Simulation summary

DFT (r2SCAN) gives CsSb2F7 in P2 (no spin) a mean atomic volume of 21.6 Å3/atom. In the lab, CsSb2F7 (C2/c) shows a volume of 18.58 Å³/atom (diffraction).

r2SCAN+rVV10 predicts that TmTe₂ in P4/nmm has a theoretical density of 8.39 g/cc, an energy relative to the most stable decomposition products of 77 meV atom⁻¹ and a DOS at EF of 0.15 per eV per atom.

strained cells' stresses (r2SCAN+rVV10) predicts that NaAsTe₂ in R-3m (temperature: 600, carriers: holes, doping: 19) has a P-wave modulus M as provided to AMSET of 68 GPa.

DFT (r2SCAN) predicts that CoVO₄ in Cmmm has a ΔEf of -1.92 eV atom⁻¹.

DFT (r2SCAN) predicts that YPd₂Sn in Fm-3m has a shear modulus of elasticity of 21 GPa and an elastic modulus (E) of 59 GPa.

r2SCAN+D4 gives grumiplucite (Bi2HgS4) in C2/m a smallest energy separation to the next band among states near the valence band maximum of 0.02 eV, a lowest hole effective mass in any crystal direction of 0.43 m0, a mh* along the heaviest direction of 3.78 m0, an energy separation between the highest and second-highest valence bands at the VBM k-point of 0.11 eV and a maximum electron or hole effective mass over all directions of 3.78 m0.

r2SCAN+rVV10, averaged at 300 K predicts that chalcostibite copper antimony disulphide has an avg. mh* of 2.33 m0.

HSE06 with spin-orbit coupling gives Sc₃SnB in Pm-3m an Eg (HSE06+SOC) of 0.00 eV.

r2SCAN+rVV10 predicts that YbB2S4 in I422 has a total magnetic moment per atom of 0.00 μB per atom.

a constant relaxation time in r2SCAN with spin-orbit coupling predicts that NiHf2S4 in Cm (temperature: 600) has an undoped Seebeck coefficient at 600 K of -32 μV/K.

DFT (r2SCAN) predicts that HgAu₂O₄ in I4₁/a has a mean atomic volume of 13.2 Å3/atom.

r2SCAN+rVV10 predicts that Cs₂PdI₂Br₄ in I4/mmm has a mh* along the heaviest direction of 1.248 m0, an energy separation between the highest and second-highest valence bands at the VBM k-point of 0.00 eV, a maximum electron or hole effective mass over all directions of 1.62 m0 and a larger of the electron and hole density-of-states effective masses of 4.23 m0.